DFT results

According to DFT (PBE), orthorhombic yttrium orthoborate (YBO3) (Pnma, no. 62) has an average volume per atom of 11 Å³ per atom. Experiment gives YBO3 (Cmcm) a volume of 10.89 Å³/atom (diffraction).
According to DFT (r2SCAN), tetragonal BeF5Li3 (P4/nmm, no. 129) has an average volume per atom of 9 Å³ per atom.
According to r2SCAN+rVV10, Ho3SbS6 (R3) has an average volume per atom of 25 Å³ per atom.
At the r2SCAN+U+rVV10 level, trigonal I6TiV2 (P-31m, no. 162) shows an average volume per atom of 33 Å³ per atom.
At the DFT (PBEsol) level, tetragonal CuScYZn (P4/nmm, no. 129) shows an average volume per atom of 19 Å³ per atom.
According to r2SCAN+rVV10, KCdP (P63/mmc) has an average volume per atom of 27 Å³ per atom.
At the r2SCAN+rVV10 level, cubic Br3CuRb (Pm-3m, no. 221) shows an average volume per atom of 27 Å³ per atom.
According to r2SCANh, cubic Mg3S4Zn (P-43m, no. 215) has an average volume per atom of 22 Å³ per atom.
According to r2SCAN+rVV10, triclinic F6PbSnTl2 (P1, no. 1) has an average volume per atom of 19 Å³ per atom.
At the DFT (r2SCAN) level, cubic uranium dodecaboride (UB12) (Fm-3m, no. 225) shows an average volume per atom of 8 Å³ per atom. In experiments on UB12 (Fm-3m), the volume is 8.01 Å³/atom (diffraction).
At the DFT (r2SCAN) level, orthorhombic Ce3Co2P4Pd2 (Immm, no. 71) shows an average volume per atom of 18 Å³ per atom.
According to DFT (r2SCAN), orthorhombic BNbV (Cmcm, no. 63) has an average volume per atom of 12 Å³ per atom.
According to DFT (r2SCAN), orthorhombic BeCoLuSi (Cmc2_1, no. 36) has an average volume per atom of 14 Å³ per atom.
According to r2SCAN+rVV10, tetragonal AuCl6Cs2In (I4/mmm, no. 139) has an average volume per atom of 30 Å³ per atom.
At the r2SCAN+rVV10 level, Ba2Pt (P-3m1) shows an average volume per atom of 45 Å³ per atom.
At the DFT (r2SCAN) level, trigonal Li5NO (P3m1, no. 156) shows an average volume per atom of 9 Å³ per atom.
According to rev-vdW-DF2, CsSnF3 (Pmmn) has an average volume per atom of 24 Å³ per atom. When CsSnF3 (P21/c) is measured, the volume is 22.72 Å³/atom (296 K, diffraction).
According to DFT (r2SCAN), trigonal LiMgN2Zr (P3m1, no. 156) has an average volume per atom of 11 Å³ per atom.
According to DFT (r2SCAN), hexagonal GdIr4Ni (P6_3/mmc, no. 194) has an average volume per atom of 17 Å³ per atom.
According to DFT (r2SCAN), tetragonal NiPtSi2Y (P4/nmm, no. 129) has an average volume per atom of 16 Å³ per atom.
At the DFT (r2SCAN) level, rhombohedral Al2Be18C9N2 (R3m, no. 160) shows an average volume per atom of 7 Å³ per atom.
At the DFT (r2SCAN) level, Ra3Dy4O9 (P3) shows an average volume per atom of 18 Å³ per atom.
According to DFT (r2SCAN), U3Os3Pt2Si (R3m) has an average volume per atom of 18 Å³ per atom.
According to r2SCAN+U, hexagonal K5Lu6O13V (P-6m2, no. 187) has an average volume per atom of 15 Å³ per atom.
At the DFT (r2SCAN) level, orthorhombic Ca2PtZn (Pmc2_1, no. 26) shows an average volume per atom of 24 Å³ per atom.
At the DFT (r2SCAN) level, hexagonal Hf9Re4Sn (P6_3/mmc, no. 194) shows an average volume per atom of 20 Å³ per atom.
At the DFT (r2SCAN) level, α-chromic oxide shows an average volume per atom of 10 Å³ per atom. Measurements on Cr2O3 (R-3c) find a volume of 9.66 Å³/atom (diffraction).
At the DFT (r2SCAN) level, orthorhombic rhodium(III) oxide hydroxide (RhO2H) (Pnnm, no. 58) shows an average volume per atom of 8 Å³ per atom.
According to DFT (r2SCAN), Ba3Mg6Pt2Cu4 (I4/mmm) has an average volume per atom of 23 Å³ per atom.
According to DFT (r2SCAN), monoclinic GaLiO6Pd2 (C2/c, no. 15) has an average volume per atom of 12 Å³ per atom.
According to DFT (PBE), tetragonal CuK2NaO2 (P4_2/mnm, no. 136) has an average volume per atom of 20 Å³ per atom.
According to DFT (r2SCAN), cubic CaCs2F6V (Fm-3m, no. 225) has an average volume per atom of 17 Å³ per atom.